Calculated properties

At the DFT (PBEsol) level, Ag₂MgZrSeS₃ (space group Pm) shows a volume of 21 Å³/atom.
According to MS1, Ba₂SrIn₃Si₃H₃ (space group R3) has a volume of 23 Å³/atom.
According to PET-OMAD-S (machine-learned potential), Al₆Si₅ (space group R3̄c) (under 10 GPa pressure) has a volume of 17 Å³/atom.
At the DFT (r2SCAN) level, Sc2AsTe (space group R-3m) (+3% uniaxial strain along [11-20]) shows a volume of 23 Å³/atom.
At the HISS level, HgCu₅ (space group P6̄2m) shows a volume of 13 Å³/atom.
According to DFT (PBEsol), Ni₂InBi (space group P4mm) has a volume of 17 Å³/atom.
At the DFT-LDA level, MgSc₂Co (space group P4/mmm) shows a volume of 18 Å³/atom.
At the DFT (r2SCAN) level, CuTa₃Nb₂Ru₆ (space group P4mm) shows a volume of 15 Å³/atom.
At the DFT (PBEsol) level, ZnGaF5 (space group Immm) (-3% uniaxial strain along [100]) shows a volume of 13 Å³/atom.
According to SevenNet-0 (machine-learned potential), Rh₅Fe (space group P4/mmm) has a volume of 14 Å³/atom.
According to DFT (PBEsol), Sc4Pd4SnPb (space group P4/mbm) has a volume of 19 Å³/atom.
At the rVV10 level, 3R-tantalum(IV) selenide shows a volume of 23 Å³/atom. In the lab, TaSe2 (P63/mmc) shows a volume of 21.67 Å³/atom (diffraction).